Computed values

PBE gives HfTaO4 (P-4m2, tetragonal) a formation energy from the elements of -2.86 eV atom⁻¹.
PBEsol gives Co2FeZn (P4/mmm, tetragonal) a formation energy from the elements of -0.04 eV atom⁻¹.
PET-OMAD-S (machine-learned potential) predicts that CsRbLi4I6 (C2/m) has a formation energy from the elements of -1.43 eV atom⁻¹.
PET-OMat-S (machine-learned potential) predicts that CoAgAl2 (P4/mmm, tetragonal) has a formation energy from the elements of -0.33 eV atom⁻¹.
SevenNet-0+D3(BJ) (machine-learned potential) predicts that ZnSnN2 (R3m) has a formation energy from the elements of -0.01 eV atom⁻¹.
PBEsol gives NiAuSn8 (C222, orthorhombic) a formation energy from the elements of -0.15 eV atom⁻¹.
PBE gives La2LuInO6 (R3, rhombohedral) a formation energy from the elements of -2.89 eV atom⁻¹.
PET-OMat-S (machine-learned potential) gives MoAs2 (I4/mmm, tetragonal) (remark: doubtful: it includes the strain energy of another functional's geometry) a formation energy from the elements of 0.06 eV atom⁻¹.
SevenNet-0 (machine-learned potential) predicts that L12 Cu3Al (Pm-3m) has a formation energy from the elements of -0.19 eV atom⁻¹. In the lab, Cu3Al (phase not stated) shows a formation enthalpy of -16.8 kcal/mol, or -0.182 eV/atom (298 K).
SevenNet-0 (machine-learned potential) predicts that RhCoCuNi (C2, monoclinic) has a formation energy from the elements of 0.10 eV atom⁻¹.
PBE gives Zr3HfS8 (R-3m, rhombohedral) (remark: doubtful: it includes the strain energy of another functional's geometry) a formation energy from the elements of -1.35 eV atom⁻¹.
vdW-DF-C09 predicts that SnGeBi4Te8 (C2/m, monoclinic) has a formation energy from the elements of -0.24 eV atom⁻¹.
revPBE predicts that spinel ZnIn2O4 (Fd-3m, cubic) (remark: doubtful: it includes the strain energy of another functional's geometry) has a formation energy from the elements of -1.36 eV atom⁻¹.
PBE+D3(BJ) gives AuGaH4 (Cmmm, orthorhombic) a formation energy from the elements of 0.28 eV atom⁻¹.
PBEsol predicts that Ta2AuPd (Pmmm) (remark: doubtful: it includes the strain energy of another functional's geometry) has a formation energy from the elements of -0.19 eV atom⁻¹.
SCAN predicts that bixbyite In2O3 (Ia-3) (remark: doubtful: it includes the strain energy of another functional's geometry) has a formation energy from the elements of -1.87 eV atom⁻¹. In experiments on it, the formation enthalpy is -925.8 kJ/mol (298 K, Kubaschewski thermochemical tables).